palladium monosilicide (P4/nmm)
functional: GGA-PBEsol
volume: 14.0 Å3/atom
expt.: PdSi (Pnma): volume 14.65 Å³/atom (diffraction)

BaCN2 (R-3m), +0.5% biaxial strain in the (0001) plane
functional: SCAN+rVV10
volume: 20.2 Å3/atom

InGa2AlAs4 (R3m)
functional: PET-MAD-S 1.6 (machine-learned potential)
volume: 24.2 Å3/atom

Pb3SeTe2 (Immm)
functional: GFN1-xTB (tight binding)
volume: 28.7 Å3/atom

L12 Fe3Ga
functional: MS-B86bl
volume: 12.0 Å3/atom
expt.: volume 12.45 Å³/atom (diffraction)

Nb5Cr (Cmmm)
functional: HSE
volume: 16.8 Å3/atom

Ba3CaFe2O9 (P-3m1)
functional: HISS
volume: 12.9 Å3/atom

Zr3Se2S (R32)
functional: OFR2
volume: 19.0 Å3/atom